{"formula": "IrPbLiH6", "sg": "F-43m", "xc": "LC-ωPBE", "remark": "doubtful: the cell is unstable against strain in DFT", "elastic modulus C11 [GPa]": 83.61, "elastic modulus C12 [GPa]": 31.95, "elastic modulus C44 [GPa]": -18.30}
{"formula": "Pd2HfMg", "sg": "Fm-3m", "case": "+1% (111) biaxial strain", "xc": "r2SCAN-L", "calculated electronic band gap [eV]": 0.00}
{"formula": "CaSrPBr", "sg": "R3m", "xc": "HSE", "remark": "doubtful: it includes the strain energy of another functional's geometry", "heat of formation [eV per atom]": -1.71}
{"formula": "Ba3Sb2", "sg": "P-3m1", "xc": "rev-vdW-DF2", "volume per atom [Å³/atom]": 45.5}
{"formula": "MoNb2O8", "sg": "P1", "case": "+0.8% (001) biaxial strain", "xc": "GGA-PBEsol", "lowest zone-center optical phonon frequency (negative if imaginary) [1/cm]": 59.83, "one-third of the trace of the high-frequency dielectric tensor": 5.329, "orientationally averaged refractive index in the long-wavelength limit": 2.308}
{"formula": "In4N3As", "sg": "P3m1", "case": "uniaxial [0001] strain of -2.4%", "xc": "SOGGA", "remark": "doubtful: the k-mesh, or the interpolation on it, may be too coarse; without LO-TO splitting", "highest Γ-point phonon frequency [1/cm]": 537}
{"formula": "SnRh2Ti", "sg": "Fmmm", "xc": "HSE", "volume per atom [Å³/atom]": 15.3}
{"formula": "YBiO2I2", "sg": "P4mm", "xc": "rVV10", "volume per atom [Å³/atom]": 24.8}
{"formula": "Mg2GeO4", "sg": "Fd-3m", "case": "+3% uniaxial strain along [001]", "xc": "GGA-PBEsol", "remark": "without LO-TO splitting", "highest Γ-point phonon frequency [1/cm]": 732, "experimental value": "unstrained Mg2GeO4 (Fd-3m): highest zone-centre phonon 777 cm⁻¹ (powder, Raman)"}
{"formula": "Mg2CdZnSe4", "sg": "Cm", "xc": "GGA-PBEsol", "calculated direct band gap [eV]": 1.514}
{"formula": "Al3Cu3NbTa", "sg": "P4mm", "case": "-3% (001) biaxial strain", "xc": "r2SCAN+D3(BJ)-ATM", "mean density of states in a window of roughly ±0.2 eV centred on EF [states/eV per atom]": 0.464, "E(ε) − E(0) [meV per atom]": 19.93, "average of the two in-plane principal stresses (tension taken as positive) [GPa]": -7.960}
{"formula": "AlCuS2", "sg": "C2", "xc": "HSE", "calculated electronic band gap [eV]": 3.13, "experimental value": "AlCuS2 (chalcopyrite, I-42d): band gap 3.5 eV (298 K)"}